According to PBE, galaxite (MnAl$_{2}$O$_{4}$) has a calculated band gap E$_{g}$ of 2.29 eV. Experiment gives GaN (F-43m) a highest zone-centre phonon of 552 cm⁻¹. At the RPBE level, zinc-blende GaN (space group F-43m) (remark: without LO-TO splitting) shows an ω$_{max}$(Γ) of 503 1/cm. Experimentally, Ag3CuS2 (I41/amd) has a = 8.637, c = 11.769 Å (powder XRD). At the PBEsol level, Ag3CuS2 (space group I41/amd) shows a lattice parameter a of 8.182 Å and a unit cell dimension c of 12.265 Å. Experiment gives CuGaS2 (I-42d) a refractive index of 2.67 (chalcopyrite) and a size of the birefringence of 0.0057 (ne < no). According to HSE06, chalcopyrite CuGaS$_{2}$ (space group I-42d) (geometry optimized with r2SCAN) (remark: on the structure from r²SCAN, of the electrons alone, at long wavelengths) has a refractive index n of 2.54 and a birefringence Δn of 0.000907. At the PBE level, kotoite-type Ni$_{3}$(BO$_{3}$)$_{2}$ (remark: in its own antiferromagnetic order) shows a net magnetization of 0.00 μ_B/atom. Experimentally, HfRh (Pm-3m) has a formation enthalpy of -0.9929 eV/atom (experimental value quoted from Topor and Kleppa). According to BEEF-vdW, HfRh intermetallic (space group Pm-3m) has a formation energy from the elements of -0.84 eV/atom. In experiments on SnTe (Fm-3m), the shear modulus is 19.7 GPa (ultrasonic pulse echo), the Young's modulus is 51.2 GPa (ultrasonic pulse echo), the Poisson's ratio is 0.267 (isotropic average of measured elastic constants), the C11 is 109.3 GPa (cubic, 293 K) and the C12 is 2.1 GPa (298 K). According to HSE06+D3, cubic SnTe has a G (polycrystalline average) of 37.1 GPa, a polycrystalline Young's modulus E of 89.6 GPa, a Poisson coefficient ν in the isotropic approximation of 0.208, a c$_{11}$ of 160 GPa, a c$_{12}$ of -3.2 GPa and a c$_{13}$ of -3.2 GPa. Experiment gives CdSe (P63mc) a C33 of 83.6 GPa (single crystal, 298 K), a C44 of 13 GPa (hexagonal, 298 K, ultrasound) and a C66 of 14.3 GPa (hexagonal, 298 K, ultrasound). At the HSEsol level, wurtzite CdSe (space group P63mc) shows a c$_{33}$ of 87.7 GPa, a c$_{44}$ of 14.3 GPa and a c$_{66}$ of 16.2 GPa. At the optB86b-vdW level, ScAu$_{2}$ intermetallic (space group I4/mmm) shows an average volume per atom of 18.2 A^3/atom. Measurements on NaSbS2 (P-1) find a volume of 23.95 Å³/atom (diffraction). At the HSE06 level, monoclinic NaSbS$_{2}$ shows an average volume per atom of 24.6 A^3/atom. Experimentally, TmPO4 (I41/amd) has a highest zone-centre phonon of 1065 cm⁻¹ (single crystal, 295 K, polarised Raman scattering). According to HSE06, xenotime TmPO$_{4}$ (remark: without LO-TO splitting) has an ω$_{max}$(Γ) of 1083 1/cm. In experiments on BaSO4 (Pnma), the formation enthalpy is -1473.2 kJ/mol (298 K). According to MS2, barite (BaSO$_{4}$) has a formation energy from the elements of -2.33 eV/atom.